Simulation summary

Crystal & Symmetry & System & Theory & Result & expt. \\
\hline
tetragonal CuIn2PSe2 & I-4m2 & - & r²SCAN & energy of the cheapest swap of two unlike atoms 0.36 eV & - \\
GaTi4N3 & P63/mmc & - & r²SCAN & density 5.64 g/cm³; energy above competing phases -19 meV/atom; cohesive energy 6.14 eV/atom; states at Fermi level 0.18 per eV per atom & - \\
MgIr3 & Imm2 & (101) surface & r²SCAN & surface energy 2.1 J/m² & - \\
monoclinic Pd7TlGe2 & C2/m & - & r²SCAN & density 11.57 g/cm³; energy above competing phases 44 meV/atom; cohesive energy 4.23 eV/atom; states at Fermi level 0.39 per eV per atom & - \\
Fe5NiGa6 & Cmmm & - & r²SCAN & shear modulus 66 GPa; Young's modulus 170 GPa & - \\
hexagonal LuAgSn & P-62m & - & r²SCAN & volume 23 Å³ per atom & - \\
SrCaBe4N4 & P-3m1 & - & HSE06 & theoretical least direct gap 2.93 eV & - \\
orthorhombic Mg2GaAsN4 & Pmn21 & (010) facet & r²SCAN & surface energy 1.4 J/m² & - \\
orthorhombic La3Zn3Si2 & Cmcm & - & r²SCAN & volume 23 Å³ per atom & - \\
tetragonal ordered Mg0.25Hg0.5Cd0.25Te & I-42m & - & r2SCAN+rVV10 & density 6.34 g/cm³; energy above competing phases 11 meV/atom; cohesive energy 2.29 eV/atom & - \\
HfGeSe3 & Pnma & - & r2SCAN+rVV10 & net moment 0.0 μB per atom & - \\
NiTeO3 & Pnma & (001) surface & r²SCAN & ionization potential 5.7 eV & - \\
hexagonal Li3Ag3Sn & P63/m & (12-31) facet & r2SCAN+rVV10 & surface energy 0.9 J/m² & - \\
tetragonal Zn8GaSi7Sb16 & I-4 & - & HSEsol & theoretical band gap 0.0 eV & - \\
scheelite-type LuVO4 & I41/a & - & r²SCAN & volume 11 Å³ per atom & LuVO4 (I41/amd): volume 12.80 Å³/atom (298 K, diffraction) \\
Sm3ErO6 & Ia-3 & - & r²SCAN & hole self-trapping energy 0.452 eV; depth of the self-trapped hole's level 1.34 eV & - \\